First-principles data

According to DFT-PBEsol, W4Mo3 [#139] (remark: doubtful) has a density of states within about 0.2 eV of the Fermi level of 0.487 states/eV per atom.
According to vdW-DF-C09, RuAgPtNiAl4 [#47] (remark: doubtful: it includes the strain energy of another functional's geometry) has a formation energy of -0.6 eV/atom.
According to PBEsol+D3, CsNa2As [R-3m] has a shear modulus (Hill average) of 11.73 GPa, a Young's modulus (Hill average) of 27.64 GPa, an elastic constant C11 of 50.01 GPa, an elastic constant C12 of 11.39 GPa and an elastic constant C13 of 4.21 GPa.
At the optB88-vdW level, Fe11Si5 [#221] shows a density of states within about 0.4 eV of the Fermi level of 0.788 states/eV per atom, a spin polarisation near the Fermi level of 36.89 % and a largest spin moment on one atom of 2.589 μB.
According to DFT-PBEsol, MgZnSn [#194] has a volume of 20 Å³/atom.
At the EAM (force field) level, PtAgCuAl [Pmmm] (+1.6% biaxial strain in the (001) plane) (remark: doubtful: it relaxed to a cell whose proportions differ from the given one's by over 8%) shows a volume of 15 Å³/atom.
At the DFT-r2SCAN level, LuBi3Mo4N12 [#5] shows an electron effective mass of 1.47 m_e.
At the OFR2 level, PdSi2 [#139] shows a formation energy of 0.1 eV/atom.
According to MACE-MPA-0 (machine-learned potential), Rh [#225] has a volume of 14 Å³/atom. Experimentally, it has a volume of 13.75 Å³/atom (diffraction).
According to HSE06+D3, C18H16O4S2 [#14] has an electron effective mass of 7.10 m_e.
At the DFT (LDA) level, HgTiPt6 [#123] shows a density of states within about 0.2 eV of the Fermi level of 0.769 states/eV per atom.
According to DFT-PBEsol, MnLi2SiTe4 [#121] has a volume of 29 Å³/atom.
According to DFT (LDA), Si2H4O2SSe [#7] has a calculated band gap of 2.9 eV.
According to DFT-r2SCAN, Mg2NiGaO6 [R3] (-0.5% biaxial strain in the (0001) plane) has a density of states within about 0.2 eV of the Fermi level of 0.505 states/eV per atom, a spin polarisation near the Fermi level of -96.61 %, a largest spin moment on one atom of 0.169 μB, an energy relative to the unstrained cell of 0.655 meV/atom and a mean in-plane stress, positive in tension of -1.686 GPa.
At the DFT-PBEsol level, Ni6Al5Pb [#65] shows a density of states within about 0.4 eV of the Fermi level of 0.412 states/eV per atom, a shear modulus (Hill average) of 53.74 GPa, a Young's modulus (Hill average) of 144.7 GPa, a Poisson's ratio (Hill average) of 0.347, a longitudinal speed of sound in a polycrystal of 5.483 km/s and a transverse speed of sound in a polycrystal of 2.656 km/s.
At the LDA (VWN) level, Fe5Co3PtNi [#99] shows a magnetic moment of 1.9 μB/atom.
According to MS1, Sr2CaSnO [#123] has a formation energy of -1.6 eV/atom.
At the r²SCAN+D3(BJ) level, PtSSe [P3m1] (-1% uniaxial strain along [11-20]) shows a mean transverse strain of 0.542 %.
According to DFT-r2SCAN, LaNi4Ga2Al [#166] has a volume of 15 Å³/atom.
According to DFT-PBEsol, ScAu6Zn [#123] has a volume of 17 Å³/atom.
At the LDA (VWN) level, PuTl3 [#221] shows a density of states within about 0.4 eV of the Fermi level of 1.806 states/eV per atom and a largest spin moment on one atom of 5.224 μB.
At the DFT-PBEsol level, CuTiO3 [#2] shows a lattice constant a of 4.877 Å, a lattice constant b of 5.104 Å, a lattice constant c of 5.221 Å, a density of 5.061 g/cm³ and a mean distance to the nearest neighbour of 1.883 Å.
According to DFT-r2SCAN, LiBa2RuO6 [Fm-3m] has an elastic Debye temperature of 401.6 K.
At the DFT-r2SCAN level, C6H7N3O3 [P21/c] (+1.6% biaxial strain in the (001) plane) (remark: doubtful) shows an electron effective mass of 5.20 m_e.